First-principles data

1. CuC2N2Se2 (P-1): rVV10 largest single-site spin moment (m_max) 0.398 μ_B, DOS within ~0.2 eV of E_F 0.314 states/eV per atom, spin polarization near E_F -18.20 %
2. In3 Sb1 Se2 (#71), at 0.5 GPa: BLYP DOS within ~0.2 eV of E_F 0.356 states/eV per atom
3. Cd2 O7 P2 (#12): GGA-PBEsol lowest zone-center optical phonon frequency (negative if imaginary) 69.40 cm-1
4. Cu3SbSe4 (I-42m): GGA-PBEsol heat of formation -0.15 eV/atom [lab value: formation enthalpy = -178.6 kJ/mol (298 K, EMF)]
5. Ca2 Li1 O1 P1 (#123): GGA-PBEsol heat of formation -1.81 eV/atom
6. Ba2 Mn1 O6 Te1 (#225): rVV10+SOC (remark: not the ground state) largest single-site spin moment (m_max) 4.397 μ_B, largest magnitude of the atomic orbital moment μ_L 0.002 μ_B [lab value: ordered moment = 4.34 μB (for Mn, 2.1 K, neutron powder diffraction)]
7. Ba2SrCaBi2Br2 (R3m): r²SCAN mean electronic dielectric constant ε_∞ 5.521, long-wavelength index of refraction (isotropic average) 2.350, refractive index difference n_e − n_o -0.151
8. Ga2 Na2 O1 Se3 (#5): GGA-PBEsol atomic volume 22.1 A^3/atom
9. GdKO2 (R-3m): GGA-PBEsol lowest zone-center optical phonon frequency (negative if imaginary) -96.35 cm-1
10. Be1 S2 Zn1 (#115), -1.5% uniaxial strain along [001]: r²SCAN calculated minimum vertical band gap 3.601 eV
11. Ca2 O4 V1 (#139): r²SCAN DOS within ~0.2 eV of E_F 0.271 states/eV per atom, spin polarization near E_F 93.05 %, largest single-site spin moment (m_max) 0.815 μ_B
12. Mg1 Te1 (#216), +1% uniaxial strain along [001]: evGW@r2SCAN calculated minimum vertical band gap 4.397 eV [lab value: unstrained Mg1 Te1 (zincblende, F-43m): band gap = 3.4 eV (direct, low temperature)]